DFT results

When GaBAs₂ in #160 (+1.6% isotropic strain within the (0001) plane) is calculated with PBE0@PBE, the calculated E_g (direct) is 1.560 eV.
We ran r²SCAN on rock-salt sodium bromide (+2% isotropic strain within the (111) plane) and found that its calculated band gap E_g is 4.8 eV. When unstrained NaBr (NaCl structure, Fm-3m) is measured, the band gap is 7.5 eV.
When aluminum trihydride (AlH₃) in #167 (under 10 GPa pressure) is calculated with GGA-PBE, the mean atomic volume is 7 Å³/atom. In the lab, AlH3 (Pnnm) at ambient pressure shows a volume of 9.52 Å³/atom (293 K, diffraction).
We ran HSE06@PBE on zinc-blende BP in F-43m (+1% uniaxial strain along [111]) and found that its calculated band gap E_g is 1.9 eV. As measured, unstrained BP (zincblende, F-43m) has a band gap of 2.1 eV (300 K).